According to PBEsol, Ag (Im-3m) has a mean Fermi velocity of 13.67 10⁵ m/s, an elastic constant C11 of 107.5 GPa, an elastic constant C12 of 118.2 GPa and an elastic constant C44 of 66.16 GPa.
According to PBEsol, ordered CoAgIn₁.₅Al₁.₅ (Pm) ((001) in-plane biaxial strain of -4.5%, no out-of-plane cell relaxation) has a mean in-plane stress, positive in tension of -14.23 GPa.
At the PBEsol level, InBN₂ (P3m1) (at a pressure of 4 GPa) shows a lowest optical phonon at the zone centre (negative if imaginary) of 182.1 cm⁻¹.
According to PET-OMAD-S (machine-learned potential), MgHg2S2Se (P3m1) (remark: without LO-TO splitting) has a top optical phonon of 343 cm-1.
At the PET-OMAD-S (machine-learned potential) level, Nb₄AlTe₈ (F4̄3m) (-3% equibiaxial strain in (111)) shows a volume of 25 Å³/atom.
According to PBE+U, Sr₃LuFeO₆ (R3̄c) has a largest spin moment on one atom of 4.230 μB.
At the PBE+D3(BJ) level, InGa3Se2S2 (P3m1) (+3% uniaxial strain along [1-100], other dimensions held) shows an energy relative to the unstrained cell of 5.824 meV/atom and a uniaxial stress, positive in tension of 2.506 GPa.
At the MEAM (force field) level, L12-ordered Fe₃Pt shows a volume of 13 Å³/atom. In experiments on it, the volume is 12.97 Å³/atom (diffraction).
At the PBEsol level, a two-dimensional crystal of CuO (uniaxial ΔL/L0 = +1.2% along the in-plane direction orthogonal to a shortest lattice vector) shows a work function of 5.0 eV.
According to PBE, ordered In₀.₅Al₀.₅P (P4̄m2) (+0.8% equibiaxial strain in (001)) has an energy relative to the unstrained cell of 0.866 meV/atom and a mean in-plane stress, positive in tension of 0.822 GPa.
At the SCAN level, Ce₂SbO₂ (I4/mmm) (remark: doubtful: it includes the strain energy of another functional's geometry) shows an energy of formation of -2.9 eV/atom.
At the HSE06@PBE level, a sheet of InCl3 (on the lattice of InBr3) shows a theoretical band gap of 4.8 eV.
According to PBEsol, ordered Al₀.₂₅Ga₀.₇₅P (P4̄3m) (+1.2% equibiaxial strain in (001)) has a lowest optical phonon at the zone centre (negative if imaginary) of 96.99 cm⁻¹, a mean electronic relative permittivity of 10.11 and a long-wavelength refractive index (mean over directions) of 3.180.
At the optB88-vdW level, ordered W₀.₅Mo₀.₅S₂ (P6̄m2) (+1.5% equibiaxial strain in (0001)) shows a hole mass (harmonic mean over directions) of 0.621 m_e.
At the optB88-vdW level, VWS₃Se (P3m1) (at the lattice parameters of TaWS₃Se) shows a net moment of 0.1 μB/atom.
At the PBEsol level, ordered In₀.₅GaAl₀.₅O₃ (R3) (remark: without LO-TO splitting) shows a top optical phonon of 662 cm-1.
According to PBEsol, Sr₂BiNbO₆ (I4/m) (at a pressure of 5 GPa) has a lattice constant a of 5.761 Å, a lattice constant c of 8.495 Å, a density of 6.751 g/cm³, a mean distance to the nearest neighbour of 2.118 Å, a shortest distance from Sr to its first shell of neighbours of 2.551 Å and a longest distance from Sr to its first shell of neighbours of 2.551 Å.
According to PBE+D3(BJ), ordered TaS₀.₇₅Se₁.₂₅ (Pm) (+1% equibiaxial strain in (001)) has a theoretical band gap of 0.0 eV.
According to HSE06@PBE, Ba3SrNb2O9 (P63/mmc) has a theoretical smallest direct gap of 5.249 eV.
According to r2SCAN, InCo₂Sb (P6̄m2) (remark: doubtful: it includes the strain energy of another functional's geometry) has an energy of formation of 0.1 eV/atom.
According to r2SCAN+D3(BJ), ordered Ge₀.₅Si₀.₅O₂ (I4₁md) has a theoretical band gap of 3.8 eV.
At the MACE-MPA-0+D3(BJ) (machine-learned potential) level, BaGeCO (P3m1) shows a volume of 18 Å³/atom.
According to LDA, BiSe₃ (P4/mmm) (at the lattice parameters of AuSe₃) (remark: doubtful) has a mean Fermi velocity of 11.71 10⁵ m/s.
At the LDA level, Ti₃Ta₃Al₂C₄ (P3m1) (-0.5% equibiaxial strain in (101̄0)) shows a density of states within about 0.4 eV of the Fermi level of 0.317 states/eV per atom.